Simulation summary

Compound	Space group	Case	Functional	Remark	top zone-centre optical mode [cm^-1]	observed
Sn5SSe4	C2/m	-	PBEsol	without LO-TO splitting	175	-
TiTe₂	P6₃mc, no. 186	-	LDA	without LO-TO splitting	288	-
InS	R-3m	+1.5% shear strain between [11-20] and [0001]	rVV10	without LO-TO splitting	276	unstrained InS (Pnnm): highest zone-centre phonon 317.6 cm⁻¹ (single crystal, 300 K, Raman scattering)
Cs2GeClBr5	I4mm	-	HSE06	without LO-TO splitting	283	-
TiTa₄Mo	C2/m, no. 12	-0.75% uniaxial deformation along [100]	PET-OMat-S (machine-learned potential)	without LO-TO splitting	223	-
cubic KTaO₃	-	+1% uniaxial deformation along [111]	r²SCAN	without LO-TO splitting	533	unstrained KTaO3 (Pm-3m): highest zone-centre phonon 546 cm⁻¹ (single crystal, 300 K, hyper-Raman scattering)
SiC	Cmmm, no. 65	under 3 GPa	LDA	doubtful: the k-mesh, or the interpolation on it, may be too coarse; without LO-TO splitting	1469	SiC (3-layer polytype, F-43m) at ambient pressure: highest zone-centre phonon 795 cm⁻¹ (Raman)
AuInAg	R3̄m, no. 166	-	PBEsol	without LO-TO splitting	153	-
MgYGaGe₂	P3m1, no. 156	-	PBEsol	without LO-TO splitting	290	-
FrYSe₂	R3̄m, no. 166	+1.6% uniaxial deformation along [112̄0]	r²SCAN	without LO-TO splitting	200	-
Ga₂BP₃	P3m1, no. 156	-	PET-OMAD-S (machine-learned potential)	without LO-TO splitting	712	-
Ga₃AlPAs₃	Amm2, no. 38	biaxially strained by +1.5% in the (001) plane, cell otherwise fixed	HSE06	without LO-TO splitting	369	-
Sc₂S₂Te	Immm, no. 71	ε_biax = +3% in the (100) plane	r²SCAN	without LO-TO splitting	290	-
In₄N₂PAs	Pm, no. 6	sheared by +2.25% between the [010] and [001] axes	r²SCAN	without LO-TO splitting	499	-
Cs₂HgSiSe₄	I4̄2m, no. 121	-	HSE06	without LO-TO splitting	411	-
BaCaSr₄In₂O₂	I4/mmm, no. 139	sheared by +3.38% between the [001] and [100] axes	PBEsol	without LO-TO splitting	302	-